Simulation summary

tetragonal MnScAsO (space group P4/nmm) (spin spiral with a rotation angle of 90°) was studied in PBEsol, where its calculated band gap equals 0.0 eV.

cubic VCa6SO7 (space group F-43m) was studied in LAK, where its spin polarization ratio near the Fermi energy equals 100 % and its largest on-site spin moment equals 1.037 μ_B.

Within PBEsol+SOC, tetragonal ZnPt4Fe (space group P4/mmm) (-4.5% biaxial strain parallel to (001)) is found to have a density of electronic states g(E) within roughly 0.2 eV on either side of the Fermi level of 0.619 states/eV per atom, a largest on-site spin moment of 2.781 μ_B and a largest single-atom μ_orb (magnitude) of 0.064 μ_B.

Within LAK, trigonal PbSrK2Ge2O7 (space group P3) is found to have a calculated band gap of 3.7 eV.

Within PET-OMAD-S (machine-learned potential), Ta2SnO6 (space group C2/c) (-1.5% biaxial strain in the (010) plane) is found to have an atomic volume of 13 Å3/atom. When unstrained Ta2SnO6 (Cc) is measured, the volume is 12.85 Å³/atom (diffraction).

Within r2SCAN, trigonal Al2Cu3FeHf2 (space group P3m1) is found to have a density of electronic states g(E) within roughly 0.2 eV on either side of the Fermi level of 0.696 states/eV per atom.

tetragonal Sn2LaKO6 (space group I-42m) (-2% biaxial strain parallel to (001)) was studied in HSE06@PBE, where its calculated direct band gap equals 3.671 eV.

Within MACE-MPA-0 (machine-learned potential), orthorhombic Ir2Ti4Si3Ge (space group Amm2) is found to have an atomic volume of 15 Å3/atom.

orthorhombic BiGa2SbO8 (space group Immm) was studied in r2SCAN, where its effective mass of electrons equals 0.17 m_0.

Within HSE06, Ru4NiAl5 (space group C2/m) is found to have a calculated band gap of 0.0 eV.

Within PBEsol, tetragonal SnPt6Co (space group P4/mmm) is found to have a density of electronic states g(E) within roughly 0.2 eV on either side of the Fermi level of 1.127 states/eV per atom, a spin polarization ratio near the Fermi energy of -36.06 %, an isotropic shear modulus μ (Hill approximation) of 75.68 GPa, an isotropic Young's modulus in the Voigt–Reuss–Hill (VRH) scheme of 205.8 GPa, an elastic modulus C11 of 331.0 GPa and an elastic modulus C12 of 206.8 GPa.

SrAl2S4 (space group I422) was studied in vdW-DF2, where its heat of formation equals -1.7 eV per atom.

rhombohedral CoMn3V2Si2 (space group R3m) was studied in PBEsol (remark: doubtful: the average over energy may be far from the value at the Fermi level itself, and can even change the other way), where its density of electronic states g(E) within roughly 0.2 eV on either side of the Fermi level equals 0.374 states/eV per atom.

Within HSE06, Zr2RuPt3Si4 (space group P-4m2) (remark: doubtful: it includes the strain energy of another functional's geometry) is found to have a heat of formation of -1.1 eV per atom.

Within PBEsol, orthorhombic AlGa2B2N5 (space group Imm2) (+3.6% shear, axes [010] and [001]) (remark: doubtful) is found to have a directional harmonic mean hole mass ⟨1/mh*⟩⁻¹ of 0.813 m_0.

C2H7N3O2 (space group P-1) was studied in HISS, where its calculated band gap equals 5.7 eV.

Within SevenNet-0 (machine-learned potential), hexagonal NiZr2Si3 (space group P63/mmc) is found to have an isotropic shear modulus μ (Hill approximation) of 68.27 GPa, an isotropic Young's modulus in the Voigt–Reuss–Hill (VRH) scheme of 180.8 GPa, an elastic modulus C11 of 266.3 GPa, an elastic modulus C12 of 131.8 GPa, an elastic modulus C13 of 114.4 GPa and an elastic modulus C33 of 285.9 GPa.

orthorhombic V2NbSb (space group Ama2) was studied in r2SCAN, where its θD from the mean sound velocity equals 419.6 K.

cubic CuPdPtNi (space group F-43m) was studied in RPA@PBEsol (remark: doubtful: it includes the strain energy of another functional's geometry), where its heat of formation equals -0.1 eV per atom.

CrB-type NbB (uniaxial strain ε = +1% along [100]) was studied in LDA, where its density of electronic states g(E) within roughly 0.2 eV on either side of the Fermi level equals 0.246 states/eV per atom and its average vF equals 5.774 10⁵ m/s.

monoclinic C6H4Br2S (space group P21/c) (at 1.5 gigapascals) was studied in HSE06+D3, where its unit-cell edge length a equals 9.466 Å, its unit cell dimension b equals 6.996 Å, its unit-cell parameter c equals 11.10 Å, its ρ equals 2.583 g/cm3, its average nearest-neighbor distance equals 1.292 Å and its minimum distance from C to its nearest neighbors equals 1.078 Å. In experiments on C6H4Br2S (P21/c), a = 9.684, b = 7.238, c = 11.484 Å (single crystal, 173 K, single-crystal X-ray diffraction, on the paper's own axes).

Within MACE-MPA-0 (machine-learned potential), orthorhombic Fe2NbZrP2 (space group Pmn21) (+4.5% shear, axes [001] and [010]) is found to have a strain energy Es of 11.00 meV per atom and a σ_shear of 5.848 GPa.

rhombohedral Bi3Be4Na (space group R-3m) was studied in PBEsol, where its atomic volume equals 21 Å3/atom.

Within PET-OMat-S (machine-learned potential), tetragonal NbTiPbBaO6 (space group I4/mmm) (at 4.5 gigapascals) is found to have an atomic volume of 13 Å3/atom.